1T-NiTe2, neutral nickel self-interstitial (Ni_i), 27-atom cell by revPBE -> electronic DOS in a window of about ±0.4 eV centered on the Fermi energy 0.560 states/eV per atom
orthorhombic FeNi (space group No. 51), (001) facet, 17.2 Å film by DFT (PBEsol) -> magnetic moment per atom 1.60 μB per atom
α-PbO2-type GeO2 (space group Pbcn) by PET-MAD-S 1.6 (machine-learned potential) -> cell volume per atom 9.1 Å³/atom [observed: GeO2 (P42/mnm): volume 9.26 Å³/atom (diffraction)]
triclinic Ti3CN2 (space group No. 2), fluorine-for-nitrogen substitution (F_N) (site 3 of 3), 1 in 12 by DFT (r2SCAN) -> substitutional energy -0.79 eV
SnSi2Ge3 (space group P3m1), In substituting for Sn (site 1 of 2), 1 in 8 by DFT (r2SCAN) -> lattice parameter a 4.033 Å, unit-cell parameter c 20.16 Å, doped-site bond distance d_avg, averaged over the 4 nearest neighbours 2.567 Å, relative change in mean atomic volume -0.156 %
trigonal GaIn3Se3S (space group No. 156) by PBE+D3(BJ) -> computed largest energy gap near the Fermi level 0.512 eV, computed energy of the lowest unoccupied state relative to the highest occupied state 0.512 eV
rock salt CsCl, neutral cesium vacancy (V_Cs), 32-atom cell, Cs-rich by DFT (PBEsol) -> defect formation energy 5.22 eV
monoclinic Al4RuOs (space group No. 12), neutral antisite ruthenium on the osmium sublattice (Ru_Os), 36-atom cell, from the pure elements by DFT (PBEsol) -> defect formation energy -0.34 eV
monoclinic SiGe3C2O4 (space group No. 5) by PBE+D3(BJ) (remark: doubtful) -> directional harmonic mean hole mass ⟨1/mh*⟩⁻¹ 0.755 mₑ
Ga5BP6 (space group P3m1), S substituting for P (site 3 of 6), 1 in 18 by DFT (r2SCAN) -> lattice parameter a 3.748 Å, unit-cell parameter c 18.62 Å, doped-site bond distance d_avg, averaged over the 4 nearest neighbours 2.413 Å, relative change in mean atomic volume 0.330 %
monoclinic W2ZnMgO8 (space group No. 3) by HSE06@PBE -> computed largest energy gap near the Fermi level 4.869 eV, computed energy of the lowest unoccupied state relative to the highest occupied state 4.869 eV
orthorhombic GaInN2 (space group No. 31) by PET-OMat-S (machine-learned potential) -> ΔHf -0.20 eV/atom